Calculations on I₆TeTl₂ (Fm-3m, #225) with DFT (PBEsol) yield a mean electron effective mass of 0.21 m_e. With DFT (PBE), we obtain for ZrTiO₄ (zirconium titanate) (P-4m2, #115) a formation energy of -3.11 eV/atom. In the lab, ZrTiO4 (Pbcn) shows a formation enthalpy of -2024.1 kJ/mol, or -3.4964 eV/atom (298 K). With DFT (r2SCAN), we obtain for Cr₂FeNRu (P4/mmm, #123) (pressure: 3 GPa) a volume of 10.5 Å³/atom. With DFT (PBEsol), we obtain for K2PO3F (Pnma) (+1.2% uniaxial strain along [100]) (remark: doubtful) a hole mass (harmonic mean over directions) of 3.610 m_e. Calculations on Co₂PtRh (Cmmm, #65) with DFT (PBE) yield a net magnetic moment of 1.20 μB/atom. Calculations on Fe₃GeSn (R3m, #160) (ε_biax = -2.25% in the (0001) plane) with DFT (PBE) yield a lattice constant a of 5.067 Å, a lattice constant c of 19.57 Å, a density of 8.219 g/cm³, a mean distance to the nearest neighbour of 2.519 Å, a shortest distance from Sn to its first shell of neighbours of 2.543 Å and a longest distance from Sn to its first shell of neighbours of 2.788 Å. Calculations on CoPd (P3m1, #156) (-1.2% [0001] uniaxial strain) with EAM (force field) yield a volume of 13.1 Å³/atom. Calculations on CdS₂Sn (I4/mcm, #140) with DFT (PBEsol) yield a volume of 27.3 Å³/atom. Calculations on 15R-zinc(II) sulfide (ε_biax = -3% in the (0001) plane) with DFT (PBE) yield a volume of 19.3 Å³/atom. Experiment gives unstrained ZnS (15-layer polytype, R3m) a volume of 19.85 Å³/atom (diffraction). With HSE06@PBE, we obtain for In₄SSeTe₂ (P3m1, #156) (ε_biax = -1% in the (0001) plane) a calculated smallest direct gap of 0.623 eV. Calculations on Ta₂O₅ (tantalum(V) oxide) (C2/m, #12) (ε_biax = -1% in the (100) plane) with DFT (PBE) yield a hole mass (harmonic mean over directions) of 1.283 m_e, an energy relative to the unstrained cell of 1.802 meV/atom and a mean in-plane stress, positive in tension of -1.367 GPa. Calculations on C₂GeSn₃ (I-4m2, #119) (-2% [110] uniaxial strain) with PBE+D3(BJ) yield a calculated band gap of 0.00 eV. With WC, we obtain for HgI (mercury(I) iodide) (F-43m, #216) a density of states within about 0.2 eV of the Fermi level of 0.810 states/eV per atom and a mean Fermi velocity of 3.655 10⁵ m/s. With PET-MAD-S 1.6 (machine-learned potential), we obtain for an atomically thin sheet of Sc₂Te₃ (scandium(III) telluride) (+2% uniaxial strain along the shortest lattice vector, other dimensions fixed) (remark: without LO-TO splitting) a highest zone-center phonon frequency of 245 cm-1. Calculations on Ruddlesden–Popper Ba₃O₇Sn₂ with DFT (r2SCAN) yield a formation energy of -2.62 eV/atom. Calculations on In₆Se₇ (P2₁/m, #11) with DFT (PBEsol) (remark: doubtful: it includes the strain energy of another functional's geometry) yield a formation energy of -0.46 eV/atom. With hybrid DFT (HSE06), we obtain for Li₃OCl (lithium oxychloride) (Pm-3m, #221) (ε_biax = +2.25% in the (111) plane) a calculated band gap of 6.37 eV. With DFT (PBEsol), we obtain for Pb₂ZrTiO₆ (PZT 50/50) (P4mm, #99) (+0.75% [100] uniaxial strain) an energy relative to the unstrained cell of 0.350 meV/atom and a uniaxial stress, positive in tension of 1.202 GPa. Calculations on CdMg₂Se₄Zn (Pm, #6) (+1% [100] uniaxial strain) with DFT (PBE) yield a lowest optical phonon at the zone centre (negative if imaginary) of 42.49 cm⁻¹. Calculations on Fe₄NbSc (P-6m2, #187) (pressure: 2.5 GPa) with DFT (PBE) yield a volume of 13.4 Å³/atom. Calculations on SrMg2N2 (P-3m1) with PET-OMat-S (machine-learned potential) (remark: without LO-TO splitting) yield a highest zone-center phonon frequency of 475 cm-1. With DFT (PBEsol), we obtain for Hf₂LaNaO₆ (P4/mmm, #123) (pressure: 12 GPa) a calculated band gap of 3.67 eV. Calculations on BInN₂ (R3m, #160) with GW (G0W0 from PBE) yield a calculated smallest direct gap of 1.517 eV. Calculations on half-Heusler PdSbSc with DFT (PBE) (remark: doubtful: the gap is so narrow that the bands may be inverted) yield a mean electron effective mass of 0.83 m_e. Calculations on CdHgS₂ (R3m, #160) with PBE0@PBE yield a calculated smallest direct gap of 1.656 eV. Calculations on Co₅Ir (Cmmm, #65) with DFT (LDA) yield a calculated band gap of 0.00 eV. Calculations on beta-indium monoselenide with hybrid DFT (HSE06) yield a calculated smallest direct gap of 1.015 eV. Measurements on it find a band gap of 1.28 eV. With vdW-DF-cx, we obtain for Ag₃Au₃In₂Sn (P3m1, #156) a density of states within about 0.2 eV of the Fermi level of 0.345 states/eV per atom. With revPBE, we obtain for Mo₃NbTaW (Cmm2, #35) (remark: doubtful: it includes the strain energy of another functional's geometry) a formation energy of -0.03 eV/atom. Calculations on Cd₂SSe (P3m1, #156) with GW (G0W0 from PBEsol) yield a calculated band gap of 1.38 eV. Calculations on WMoS2Se2 (P3m1) with GFN1-xTB (tight binding) (remark: doubtful: it relaxed to a cell whose proportions differ from the given one's by over 8%) yield a bulk modulus of 56 GPa. Calculations on LaNaO₆Zr₂ (Imm2, #44) (ε_biax = +3.6% in the (001) plane) with DFT (PBEsol) yield an energy relative to the unstrained cell of 24.95 meV/atom and a mean in-plane stress, positive in tension of 7.902 GPa.